Computed values

With DFT (r2SCAN), we obtain for inverse Heusler Fe2CoGe a magnetic moment of 1.45 Bohr magnetons per atom. Experimentally, it has a saturation moment per atom of 1.25 μB (polycrystal, 5 K, SQUID magnetometry at 5 T).
Calculations on MgCdCoAs2O8 (P1, #1) with hybrid DFT (HSE06) yield a magnetic moment of 0.23 Bohr magnetons per atom.
Calculations on elpasolite K2NaCrF6 with DFT-LDA yield a magnetic moment of 0.30 Bohr magnetons per atom.
Calculations on Mg2TiAu3 (P4/mmm, #123) with hybrid DFT (HSE06) yield a magnetic moment of 0.22 Bohr magnetons per atom.
Calculations on a (001) slab of rock-salt NdP (11.5 Å thick film) with DFT (PBEsol) yield a magnetic moment of 1.49 Bohr magnetons per atom.
With DFT (PBEsol), we obtain for MnFeSi2 (P21, #4) a magnetic moment of 0.22 Bohr magnetons per atom.
With DFT (r2SCAN), we obtain for a (110) film of IrNiCuAl (about 8 Å thick, with Co for the outermost Al) a magnetic moment of 0.51 Bohr magnetons per atom.
With HSE12s, we obtain for KRhF6 (R-3, #148) a magnetic moment of 0.25 Bohr magnetons per atom.
With hybrid DFT (HSE06), we obtain for a (100) slab of LaNi9In2 (P4/mbm, #127) (8.2 Å thick film) a magnetic moment of 0.60 Bohr magnetons per atom.
With hybrid DFT (HSE06), we obtain for a (111) slab of K2VBr6 (Fm-3m, #225) (17.6 Å thick film) a magnetic moment of 0.11 Bohr magnetons per atom.
Calculations on MnCo4Al5 (P4/mmm, #123) with hybrid DFT (HSE06) yield a magnetic moment of 0.57 Bohr magnetons per atom.
Calculations on a (001) slab of FeCo2 (C2/m, #12) (7.9 Å thick film) with WC yield a magnetic moment of 2.06 Bohr magnetons per atom.
With PBEsol+SOC, we obtain for CsVMo2O8 (P-3m1, #164) a magnetic moment of 0.17 Bohr magnetons per atom.
Calculations on Cr3Al4 (I4/mmm) with hybrid DFT (HSE06) yield a magnetic moment of 0.28 Bohr magnetons per atom.
With r2SCAN+rVV10, we obtain for KMnCl3 (P4/mbm) (remark: not the ground state) a magnetic moment of 1.00 Bohr magnetons per atom.
With LDA+SOC, we obtain for a film, in (0001) orientation, of HfTa2Nb2 (thickness ≈ 10 Å, indices referred to the ordered cell, Ti substituted for the outermost Ta) a magnetic moment of 0.00 Bohr magnetons per atom.
Calculations on K2Na3LiNi2O4 (C222, #21) with DFT (r2SCAN) yield a magnetic moment of 0.17 Bohr magnetons per atom.
With DFT (PBEsol), we obtain for a (111) slab of Ta2Co6B (Fm-3m, #225) (8.5 Å thick film) a magnetic moment of 0.19 Bohr magnetons per atom.
With HISS, we obtain for a film, in (110) orientation, of Mg2Cr2O7 (~15 Å thick, indexed on the ordered crystal's axes) a magnetic moment of 0.18 Bohr magnetons per atom.
Calculations on UPdIn (P-62m, #189) with DFT-LDA yield a magnetic moment of 0.73 Bohr magnetons per atom. Experiment gives it a saturation moment per atom of 0.05 μB (Fe2P type, polycrystal, 4.2 K, spontaneous moment).
With DFT (r2SCAN), we obtain for a film, in (001) orientation, of Co2Pt (~11 Å thick, outermost Co replaced by Rh) a magnetic moment of 1.31 Bohr magnetons per atom.
Calculations on a (010) slab of Fe3B (Pnma, #62) (6.5 Å thick film) with hybrid DFT (HSE06) yield a magnetic moment of 2.03 Bohr magnetons per atom.
With HSE12s, we obtain for the (100) surface of Co2PtNi (I4/mmm) (3.6 Å film) (remark: doubtful: the cells may be in different spin or electronic states, so their differences needn't come from the stated change) a magnetic moment of 1.58 Bohr magnetons per atom.
With HSE12s, we obtain for a (100) slab of Ta5Co (C2/m, #12) (9.6 Å thick film) a magnetic moment of 0.41 Bohr magnetons per atom.
With DFT (r2SCAN), we obtain for a (11-20) slab of RuCo2Ni (P-6m2, #187) (3.8 Å thick film) a magnetic moment of 1.62 Bohr magnetons per atom.
Calculations on Co3Tl2O8 (C2/m) with DFT (PBEsol) yield a magnetic moment of 0.07 Bohr magnetons per atom.
Calculations on a (110) slab of MnGaSi (I4/mmm, #139) (8.3 Å thick film) with DFT (r2SCAN) (remark: doubtful) yield a magnetic moment of 0.46 Bohr magnetons per atom.
Calculations on PdNi5 (P-3m1, #164) with DFT-LDA yield a magnetic moment of 0.57 Bohr magnetons per atom.
Calculations on a freestanding sheet of MnCr2O8 (P-3, #147) (thickness of 2 layers) with mTASK yield a magnetic moment of 0.27 Bohr magnetons per atom.
Calculations on the (110) surface of TiW2Mn (F-43m) (6.5 Å film) with DFT (PBEsol) yield a magnetic moment of 0.29 Bohr magnetons per atom.
With DFT (r2SCAN), we obtain for Ir2NiO6 (P42/mnm, #136) a magnetic moment of 0.18 Bohr magnetons per atom.
Calculations on FeCu8 (I4/mmm) with DFT (PBEsol) (remark: not the ground state) yield a magnetic moment of 0.31 Bohr magnetons per atom.